First-principles data

| formula | space group | system | lab value | method | remark | result |
|---|---|---|---|---|---|---|
| Nb5 Zr1 | P2/m, No. 10 | +1.5% uniaxial deformation along [010], cell otherwise fixed | - | DFT (PBEsol) | - | density of states within about 0.2 eV of the Fermi level 1.530 states/eV per atom |
| Al1 Cu1 | R3̄m, No. 166 | - | Al1 Cu1 (C2/m): volume = 14.03 Å³/atom (diffraction) | DFT (PBE) | - | volume 13.7 Å³ per atom |
| Bi2 Co3 Te2 | C2/m, No. 12 | - | - | WC | - | density of states within about 0.4 eV of the Fermi level 0.924 states/eV per atom; spin polarisation near the Fermi level -18.43 %; largest spin moment on one atom 0.553 μB |
| BN (boron nitride) | F4̄3m, No. 216 | 6 GPa | - | MS2 | - | mean electron effective mass 0.37 electron masses |
| In6 S1 Se5 | - | two-dimensional crystal, uniaxial strain of +2% parallel to the shortest primitive vector, no Poisson relaxation | - | r2SCAN+D3(BJ) | - | electron affinity 4.37 eV |
| Au1 O2 Rb3 | R3̄c, No. 167 | - | - | HSE06@PBE | - | computed band gap 3.35 eV |
| Al1 Cu1 F12 Pt2 | P1̄, No. 2 | - | - | r2SCAN meta-GGA | - | lattice constant a 4.966 Å; lattice constant b 5.336 Å; lattice constant c 8.727 Å; density 6.010 g/cm³; mean distance to the nearest neighbour 1.889 Å |
| Cs1 Ga1 O1 Se1 | Pmm2, No. 25 | - | - | MACE-MPA-0 (machine-learned potential) | - | lowest optical phonon at the zone centre (negative if imaginary) 31.14 cm⁻¹ |
| CaMgS2 | R-3m | on the lattice of SrMgS2 | - | MACE-MPA-0 (machine-learned potential) | - | lowest optical phonon at the zone centre (negative if imaginary) 124.0 cm⁻¹ |
| Sc1 V1 Zn2 | P4/mmm, No. 123 | opposite spins on successive (100) layers | - | DFT (PBEsol) | - | computed band gap 0.00 eV |
| Co4 Fe1 Ni1 | P3m1, No. 156 | - | - | EAM (force field) | - | elastic constant C44 54.50 GPa; Poisson's ratio (Hill average) 0.344; longitudinal speed of sound in a polycrystal 5.341 km/s; transverse speed of sound in a polycrystal 2.607 km/s; elastic Debye temperature 390.2 K |
| Au4 Ni2 Pd3 Sb3 | P3m1, No. 156 | - | - | vdW-DF | - | density of states within about 0.4 eV of the Fermi level 0.744 states/eV per atom; spin polarisation near the Fermi level -24.98 %; largest spin moment on one atom 0.663 μB |
| TiCrP | P-62m | at 20 GPa | - | DFT (PBEsol) | - | density of states within about 0.2 eV of the Fermi level 0.463 states/eV per atom |
| ordered Sn₀.₅Ge₀.₅Se | - | two-dimensional crystal, uniaxial strain of +3.2% in the sheet plane, transverse to the shortest primitive vector, no Poisson relaxation | - | DFT (PBE) | - | energy relative to the unstrained cell 2.167 meV/atom; uniaxial stress, positive in tension 0.491 N/m |
| ordered Sn₀.₅Ge₀.₅Se₂ | - | two-dimensional crystal, in-plane εxx = εyy = -2.4% | - | SCAN | - | ionization potential 5.70 eV |
| ordered GeS₀.₁₂₅Se₀.₈₇₅ | Cm, No. 8 | +2.4% (001) biaxial strain | - | rev-vdW-DF2 | doubtful | hole mass (harmonic mean over directions) 0.488 m_e |
| N3 Nb1 Ta2 | P6̄m2, No. 187 | ε_[11̄00] = +1.6%, uniaxial | - | MACE-MPA-0 (machine-learned potential) | - | energy relative to the unstrained cell 4.623 meV/atom; uniaxial stress, positive in tension 8.567 GPa |
| face-centered cubic gold | - | 6 GPa | Au (Fm-3m) at ambient pressure: band gap = 0 eV (a metal, no gap) | r2SCAN meta-GGA | - | computed band gap 0.00 eV |
| Mo2 S7 Se1 Ta2 | P3m1, No. 156 | - | - | PBE+D3(BJ) | - | formation energy -1.03 eV per atom |
| cubic perovskite BaMoO₃ | - | - | - | r2SCAN meta-GGA | - | density of states within about 0.2 eV of the Fermi level 0.379 states/eV per atom |
| Eu1 Nd1 Si9 | Pmmn, No. 59 | - | - | PBE+U | - | formation energy -0.15 eV per atom |
| ordered W₀.₅Mo₀.₅N | P3̄m1, No. 164 | -4.5% uniaxial deformation along [11̄00], cell otherwise fixed | - | DFT (PBE) | - | density of states within about 0.2 eV of the Fermi level 0.452 states/eV per atom; mean Fermi velocity 7.218 10⁵ m/s; energy relative to the unstrained cell 42.90 meV/atom; uniaxial stress, positive in tension -31.24 GPa |
| Al1 Ga2 In3 P6 | Cm, No. 8 | - | - | r2SCAN meta-GGA | - | formation energy -0.45 eV per atom |
| As1 In3 Sb2 | Imm2, No. 44 | +2.25% (001) biaxial strain | - | DFT (PBE) | - | energy relative to the unstrained cell 5.857 meV/atom; mean in-plane stress, positive in tension 1.197 GPa |